DFT results

r2SCAN+rVV10 gives Bi3SrBaK3S8 [R-3m] an energy of formation of -1.33 eV/atom.

r2SCAN+rVV10 predicts that SrTe (strontium telluride) [P6_3/mmc] has an energy of formation of -1.85 eV/atom.

HSE06+D3 predicts that TiIBr [R3m] has an energy of formation of -1.19 eV/atom.

r2SCAN+rVV10 predicts that Bi10Se3 [R-3m] has an energy of formation of -0.15 eV/atom.

r2SCAN+rVV10 gives BiIn2O3F3 [P21212] an energy of formation of -2.22 eV/atom.

HSEsol gives ZrThRbP3 [P2_1/m] an energy of formation of -1.16 eV/atom.

r²SCAN gives ZnAl3 [Pm-3m] an energy of formation of 0.04 eV/atom.

r²SCAN predicts that Ti2NiTlS6 [P-31m] has an energy of formation of -1.04 eV/atom.

r²SCAN gives Ti3Al [I4/mmm] an energy of formation of -0.27 eV/atom. Experimentally, Ti3Al (P63/mmc) has a formation enthalpy of -96 kJ/mol.

r²SCAN gives Hf3Pr7H3Se15 [P6_3/m] an energy of formation of -1.72 eV/atom.

r2SCAN+rVV10 predicts that SnMgCa3Te5 [R-3m] has an energy of formation of -1.40 eV/atom.

HSE06+D3 predicts that AlGaY2S6 [R3m] has an energy of formation of -1.63 eV/atom.

r²SCAN predicts that CaLaGaO4 [Pnma] has an energy of formation of -3.05 eV/atom.

r2SCAN+rVV10 gives HgInP2 [I-42m] an energy of formation of 0.19 eV/atom.

r²SCAN predicts that NbVO5 [P212121] (no spin) has an energy of formation of -2.73 eV/atom.

HSEsol predicts that Ti2PbBaO6 [I4mm] has an energy of formation of -2.89 eV/atom.